Calculated properties

We ran GGA-PBEsol on YPdP (P63/mmc) and found that its Voigt–Reuss–Hill shear modulus is 51.08 GPa, its Young's modulus (Voigt–Reuss–Hill average) is 135.0 GPa, its single-crystal elastic constant C11 is 235.7 GPa, its single-crystal elastic constant C12 is 124.0 GPa, its single-crystal elastic constant C13 is 83.27 GPa and its single-crystal elastic constant C33 is 141.0 GPa.
We ran GGA-PBEsol on orthorhombic ordered Mg<sub>0.5</sub>Zn<sub>0.5</sub>O (Pmmn, #59) (at 12 GPa) and found that its lowest Γ-point phonon frequency excluding acoustic modes (imaginary reported as negative) is 147.8 1/cm, its Tr(κ<sub>L</sub>)/3 at room temperature is 20.06 W/m·K and its average κ<sub>L</sub> at room temperature (isotopically pure) is 20.54 W/m·K.
When K2SiH6 (Fm-3m) is measured, the highest zone-centre phonon is 1739 cm⁻¹ (powder, Raman). When cubic K<sub>2</sub>SiH<sub>6</sub> (potassium hexahydridosilicate) (Fm-3m, #225) is calculated with HSE (remark: without LO-TO splitting), the ω<sub>max</sub>(Γ) is 1826 1/cm.
We ran PBEsol+DMFT on tetragonal Ir<sub>4</sub>PdPt<sub>3</sub> (I4/mmm, #139) and found that its calculated band-gap energy is 0.0 eV.
When rhombohedral Ba<sub>2</sub>IrCu (R3m, #160) (at 2 GPa) is calculated with optB88-vdW, the average DOS within approximately ±0.2 eV of the Fermi level is 0.397 states/eV per atom.
We ran GGA-PBEsol on trigonal SrCaNI (P-3m1, #164) (-1% biaxial strain in the (0001) plane) and found that its calculated band-gap energy is 2.0 eV.
When orthorhombic NiAgCu<sub>3</sub> (Imm2, #44) (+1.5% biaxial strain in the (001) plane) is calculated with EAM (force field), the E<sub>strained</sub> − E<sub>unstrained</sub> is 2.128 meV atom⁻¹ and the ⟨σ<sub>∥</sub>⟩ (tension positive) is 1.727 GPa.
We ran HSE on tetragonal ordered In<sub>0.5</sub>Ga<sub>0.5</sub>As (P4/nmm, #129) (remark: doubtful) and found that its average DOS within approximately ±0.4 eV of the Fermi level is 0.322 states/eV per atom.
When CsZnP (P63/mmc) is calculated with r²SCAN, the electron effective mass m* is 0.37 m₀.
When cubic ordered InP<sub>0.875</sub>As<sub>0.125</sub> (F-43m, #216) is calculated with r²SCAN, the heat of formation is -0.4 eV atom⁻¹.
When NaCuHgSnSe4 (I-4) (-1.2% biaxial strain in the (110) plane) is calculated with SCAN0, the calculated minimum direct band gap is 1.536 eV.
When unstrained C (diamond, Fd-3m) is measured, the band gap is 5.5 eV (298 K). We ran WC on cubic C (carbon) (Fd-3m, #227) (+1.5% biaxial strain in the (110) plane) and found that its calculated band-gap energy is 3.9 eV.
We ran SCAN on cubic Ni<sub>4</sub>In<sub>7</sub>Sn (P-43m, #215) (remark: doubtful) and found that its average DOS within approximately ±0.4 eV of the Fermi level is 0.437 states/eV per atom and its mixing energy relative to NiSn<sub>2</sub> and NiIn<sub>2</sub> in the Fm-3m structure is -6.514 meV atom⁻¹.
When cubic SrGeF<sub>6</sub> (strontium hexafluorogermanate) (Fm-3m, #225) is calculated with rev-vdW-DF2 (remark: doubtful), the m<sub>h</sub>* (harmonic average over directions) is 6.315 m₀.
When tetragonal TiZrGe (P4/nmm, #129) (on the lattice of TiVGe) is calculated with MS0, the calculated band-gap energy is 0.0 eV.
We ran MACE-MPA-0 (machine-learned potential) on cubic TaNiCo<sub>4</sub> (F-43m, #216) and found that its bulk modulus is 253 GPa.